At the r²SCAN shifted to the HSE06 gap level, SrCd2P2 [P-3m1] shows a refractive index at long wavelengths of 3.07, an electronic permittivity of 9.43, a refractive index at 589 nm of 3.59, a birefringence at long wavelengths of 0.069, a birefringence at 589 nm of 0.119 and an onset of direct absorption at 1 per μm of 1.56 eV.
According to r²SCAN+rVV10 shifted to the HSE06 gap, Cd2AsCl [Pmma] has a refractive index at long wavelengths of 2.44, an electronic permittivity of 5.96, a refractive index at 589 nm of 2.78, a birefringence at long wavelengths of 0.142, a birefringence at 589 nm of 0.345 and an onset of direct absorption at 1 per μm of 2.17 eV.
At the r²SCAN shifted to the HSE06 gap level, Cs2LiIrF6 [Fm-3m] shows a refractive index at long wavelengths of 1.62, an electronic permittivity of 2.62, a refractive index at 589 nm of 1.63, a Abbe number of 73, an onset of direct absorption at 1 per μm of 4.63 eV and a calculated onset above band gap of 0.23 eV.
At the r²SCAN shifted to the HSE06 gap level, Sr3B2S6 [C2/m] shows a refractive index at long wavelengths of 2.12, an electronic permittivity of 4.51, a refractive index at 589 nm of 2.22, a birefringence at long wavelengths of 0.242, a birefringence at 589 nm of 0.296 and a Abbe number of 16.
According to r²SCAN shifted to the HSE06 gap+SOC, Tl2HgSnTe4 [I-42m] has a refractive index at long wavelengths of 3.80, an electronic permittivity of 14.5, a refractive index at 589 nm of 4.15, a birefringence at long wavelengths of 0.265, a birefringence at 589 nm of 0.829 and an onset of direct absorption at 1 per μm of 0.88 eV.
At the r²SCAN+U shifted to the HSE06 gap level, h-holmium manganite shows a refractive index at long wavelengths of 2.08, an electronic permittivity of 4.32, a refractive index at 589 nm of 2.18, a birefringence at long wavelengths of 0.098, a birefringence at 589 nm of 0.059 and an onset of direct absorption at 1 per μm of 2.63 eV.
At the r²SCAN shifted to the HSE06 gap level, K2Li2ZrS4 [C2/m] shows a refractive index at long wavelengths of 2.24, an electronic permittivity of 5.02, a refractive index at 589 nm of 2.44, a birefringence at long wavelengths of 0.145, a birefringence at 589 nm of 0.252 and an onset of direct absorption at 1 per μm of 2.33 eV.
At the r²SCAN shifted to the HSE06 gap level, Rb2GeTe3O12 [R-3m] shows a refractive index at long wavelengths of 1.84, an electronic permittivity of 3.40, a refractive index at 589 nm of 1.88, a birefringence at long wavelengths of 0.046, a birefringence at 589 nm of 0.048 and a Abbe number of 28.
According to r²SCAN+rVV10 shifted to the HSE06 gap, RhPoCl [C2/m] has a refractive index at long wavelengths of 3.30, an electronic permittivity of 10.9, a refractive index at 589 nm of 4.44, a birefringence at long wavelengths of 0.516, a birefringence at 589 nm of 1.096 and an onset of direct absorption at 1 per μm of 1.68 eV.
At the r²SCAN+rVV10 shifted to the HSE06 gap level, MnScInSe3 [P21/m] shows a refractive index at long wavelengths of 2.87, an electronic permittivity of 8.26, a refractive index at 589 nm of 3.41, a birefringence at long wavelengths of 0.070, a birefringence at 589 nm of 0.091 and an onset of direct absorption at 1 per μm of 2.05 eV.
At the r²SCAN+rVV10 shifted to the HSE06 gap level, Ag2TeSeS2 [Cc] shows a refractive index at long wavelengths of 3.08, an electronic permittivity of 9.47, a refractive index at 589 nm of 4.15, a birefringence at long wavelengths of 0.247, a birefringence at 589 nm of 0.639 and an onset of direct absorption at 1 per μm of 1.94 eV.
According to r²SCAN shifted to the HSE06 gap, Ca7V3N9 [P21/m] has a refractive index at long wavelengths of 2.64, an electronic permittivity of 6.95, a refractive index at 589 nm of 2.56, a birefringence at long wavelengths of 0.128, a birefringence at 589 nm of 0.514 and an onset of direct absorption at 1 per μm of 1.23 eV.
At the r²SCAN shifted to the HSE06 gap+SOC level, LaC2AtO6 [C2/c] shows a refractive index at long wavelengths of 1.85, an electronic permittivity of 3.42, a refractive index at 589 nm of 1.89, a birefringence at long wavelengths of 0.228, a birefringence at 589 nm of 0.254 and a Abbe number of 27.
At the r²SCAN+U shifted to the HSE06 gap level, Sr2ScUO6 [P21/c] shows a refractive index at long wavelengths of 1.98, an electronic permittivity of 3.91, a refractive index at 589 nm of 2.02, a birefringence at long wavelengths of 0.012, a birefringence at 589 nm of 0.013 and a Abbe number of 37.
At the r²SCAN shifted to the HSE06 gap level, La2CuGaS5 [Cmc21] shows a refractive index at long wavelengths of 2.64, an electronic permittivity of 6.95, a refractive index at 589 nm of 2.93, a birefringence at long wavelengths of 0.086, a birefringence at 589 nm of 0.014 and an onset of direct absorption at 1 per μm of 2.13 eV.
At the r²SCAN+rVV10 shifted to the HSE06 gap level, RbSbH2Cl8 [P-1] shows a refractive index at long wavelengths of 1.71, an electronic permittivity of 2.91, a refractive index at 589 nm of 1.74, a birefringence at long wavelengths of 0.050, a birefringence at 589 nm of 0.051 and a Abbe number of 25.
According to r²SCAN+rVV10 shifted to the HSE06 gap, C18H14Cl2N2Zn [P-1] has a refractive index at long wavelengths of 1.87, an electronic permittivity of 3.48, a refractive index at 589 nm of 1.94, a birefringence at long wavelengths of 0.299, a birefringence at 589 nm of 0.352 and a Abbe number of 15.
According to r²SCAN+rVV10 shifted to the HSE06 gap, h-BN [P63/mmc] has a refractive index at long wavelengths of 1.94, an electronic permittivity of 3.78, a refractive index at 589 nm of 1.99, a birefringence at long wavelengths of 0.393, a birefringence at 589 nm of 0.430 and a Abbe number of 32. In the lab, BN (P63/mmc) shows a refractive index of 1.8 (hexagonal), an electronic permittivity of 4.95 (hexagonal, in the basal plane, 298 K, pyrolytic, infrared reflectance) and a size of the birefringence of 0.9 (hexagonal layered (hBN), single crystal, at 250 nm, optically negative, imaging spectroscopic ellipsometry).
According to r²SCAN+U shifted to the HSE06 gap, double perovskite Ca2FeReO6 has a refractive index at long wavelengths of 3.15, an electronic permittivity of 9.90, a birefringence at long wavelengths of 0.254, a birefringence at 589 nm of 0.417, an onset of direct absorption at 1 per μm of 1.03 eV and a calculated onset above band gap of 0.17 eV.
According to r²SCAN+U shifted to the HSE06 gap, Ba3Mn2IrO9 [R-3m] has a refractive index at long wavelengths of 2.39, an electronic permittivity of 5.70, a refractive index at 589 nm of 2.75, a birefringence at long wavelengths of 0.345, a birefringence at 589 nm of 0.948 and an onset of direct absorption at 1 per μm of 1.69 eV.
At the r²SCAN+rVV10 shifted to the HSE06 gap level, K2Nd2US6 [C2/m] shows a refractive index at long wavelengths of 2.07, an electronic permittivity of 4.28, a refractive index at 589 nm of 2.14, a birefringence at long wavelengths of 0.166, a birefringence at 589 nm of 0.201 and an onset of direct absorption at 1 per μm of 3.17 eV.
According to r²SCAN+rVV10 shifted to the HSE06 gap, Cs3Tm3PaS8 [R-3m] has a refractive index at long wavelengths of 2.09, an electronic permittivity of 4.38, a refractive index at 589 nm of 2.21, a birefringence at long wavelengths of 0.089, a birefringence at 589 nm of 0.190 and an onset of direct absorption at 1 per μm of 2.12 eV.
According to r²SCAN+U shifted to the HSE06 gap, KFe2O4(O2) [P-1] has a refractive index at long wavelengths of 2.53, an electronic permittivity of 6.41, a refractive index at 589 nm of 3.75, a birefringence at long wavelengths of 0.541, a birefringence at 589 nm of 1.298 and an onset of direct absorption at 1 per μm of 1.96 eV.
According to r²SCAN+U+rVV10 shifted to the HSE06 gap, SrCa2MnCl8 [P2/m] has a refractive index at long wavelengths of 1.70, an electronic permittivity of 2.89, a refractive index at 589 nm of 1.72, a birefringence at long wavelengths of 0.023, a birefringence at 589 nm of 0.024 and a Abbe number of 44.